Calculated properties

CeInSn2Br8 (P2/m) by r2SCAN+U => site-resolved magnetic moment (Ce) 1.01 μ_B
Cu3AmS3 (P-31m) by DFT-r2SCAN => site-resolved magnetic moment (Cu) -0.08 μ_B, site-resolved magnetic moment (Am) 6.06 μ_B, site-resolved magnetic moment (S) -0.08 μ_B
MnTi2S4 (C2/m) by DFT-r2SCAN => site-resolved magnetic moment (Mn) 4.10 μ_B, site-resolved magnetic moment (Ti) -0.57 μ_B
BaIrF6 (R-3m) by DFT-r2SCAN => site-resolved magnetic moment (Ir) 0.51 μ_B
BaPaMoO6 (P-31c) by DFT-r2SCAN => site-resolved magnetic moment (Pa) 0.08 μ_B, site-resolved magnetic moment (Mo) 0.50 μ_B
Rb2La2NpS6 (C2/m) by r2SCAN+rVV10 => site-resolved magnetic moment (Np) 2.94 μ_B
TlInPuCl6 (Pc) by r2SCAN+U => site-resolved magnetic moment (Pu) 3.88 μ_B
half-Heusler CoMnTe by DFT-r2SCAN => site-resolved magnetic moment (Co) 0.17 μ_B, site-resolved magnetic moment (Mn) 3.75 μ_B
Mn5C2 (C2/c) by DFT-r2SCAN => site-resolved magnetic moment (C) -0.09 μ_B
CsYPuBr6 (P-31c) by r2SCAN+U => site-resolved magnetic moment (Y) 0.04 μ_B, site-resolved magnetic moment (Pu) 5.55 μ_B
Li2TlCrF8 (Cmmm) by r2SCAN+U => site-resolved magnetic moment (Cr) 2.39 μ_B
Hf4Fe5Al (P4/mmm) by DFT-r2SCAN => site-resolved magnetic moment (Al) -0.09 μ_B
Fe2Co2Ni3 (C2/m) by DFT-r2SCAN => site-resolved magnetic moment (Fe) 3.03 μ_B, site-resolved magnetic moment (Co) 1.97 μ_B
Nb6VIn (Pm-3) by DFT-r2SCAN => site-resolved magnetic moment (Nb) -0.04 μ_B, site-resolved magnetic moment (V) 1.35 μ_B
RbCeCo2Cl8 (R-3) by r2SCAN+U+rVV10 => site-resolved magnetic moment (Ce) 1.01 μ_B, site-resolved magnetic moment (Co) 2.55 μ_B
UCoGa (P-62m) by DFT-r2SCAN => site-resolved magnetic moment (U) 1.81 μ_B; vs observed: ordered moment = 0.74 μB (hexagonal ZrNiAl-type, single crystal, for U, 2 K, SQUID magnetometry)